formula  symmetry  case  functional  remark  mean atomic volume [Å³ per atom]  lab value
InAlN2  Cm, #8  -  GGA-PBEsol  -  13  -
Sc8Se3Te  P3m1, #156  -  r2SCAN+D3(BJ)  -  23  -
Zn2SSe  P-4m2, #115  -  optB88-vdW  -  22  -
Mn2NiAuSb2  R3m, #160  at 2 GPa  PET-OMat-S (machine-learned potential)  -  19  -
α-VSO5  P4/n  spins ferromagnetic  GGA-PBEsol  -  11  VSO5 (P4/n): volume 11.48 Å³/atom (diffraction)
Sr2HfTiO6  P4/mmm, #123  -  GGA-PBEsol  doubtful: the cells may differ in a second way, such as a distortion that only some of them made, so their differences needn't come from the stated change  13  -
SnGe3SSe3  Pmm2, #25  at 8 GPa  DFT-LDA  -  20  -
barium zirconium oxide  I4/mcm, #140  -  GGA-PBEsol  -  15  BaZrO3 (Pm-3m): volume 14.73 Å³/atom (diffraction)
Ba2OBr2  Ibam, #72  -  vdW-DF-cx  -  31  -
Na2Cl3  R-3c, #167  -  MACE-MPA-0 (machine-learned potential)  doubtful: it relaxed to a cell whose proportions differ from the given one's by over 8%  26  -
elemental iron  Fm-3m, #225  -  GGA-PBEsol  doubtful  10  volume 11.58 Å³/atom (diffraction)
ZrS2  Fm-3m  -  r²SCAN  -  20  -
TiWGe  P-62m  at 3 GPa  GGA-PBE  -  16  -
Ba2ZrTiO6  P4mm, #99  -  rigid-ion Morse (force field)  doubtful  14  -
TaAs2  I4/mmm  -  GGA-PBEsol  -  16  -
Sc4InAl2N7  R3m, #160  +1.5% uniaxial strain along [1-100]  GGA-PBE  -  11  -
IrAl2  P4/mmm, #123  +0.5% uniaxial strain along [110]  DFT-LDA  -  17  -
rutile NiF2  P42/mnm  -  GGA-PBEsol  -  11  volume 11.11 Å³/atom (diffraction)
dihydrogen monoxide  C2221, #20  -  rev-vdW-DF2  -  9  volume 8.13 Å³/atom (diffraction)
NaYBi6  P4/mmm, #123  +0.75% uniaxial strain along [001]  PET-OMAD-S (machine-learned potential)  -  29  -
VOS  Cmmm, #65  at 8 GPa  GGA-PBE  -  13  -
MgSiN2  P3m1  -  GGA-PBEsol  -  11  -
SbB2N3  P63/mmc, #194  -  rev-vdW-DF2  -  13  -
HfSnO4  P-4m2  -  GGA-PBE  -  12  -
gamma-copper monoiodide  -  started as zinc blende  GFN1-xTB (tight binding)  -  30  volume 27.74 Å³/atom (diffraction)
CdSnO2  P4mm  -  DFT-LDA  -  16  -
BiSbSe3  P2/m  -  PBE+D3(BJ)  -  27  -
Hf2CoNi2Si4  Imm2, #44  at 12 GPa  r²SCAN  -  13  -
HfNiGe2Si2  F222, #22  at 4.5 GPa  GGA-PBE  -  15  -
Cd7SSe2Te4  Cm  -1.6% biaxial strain in the (001) plane  Stillinger-Weber (force field)  -  30  -
InBP2  P-4m2, #115  -  DFT-LDA  -  17  -
Hf2Ti3N5  Immm  -  GGA-PBEsol  -  10  -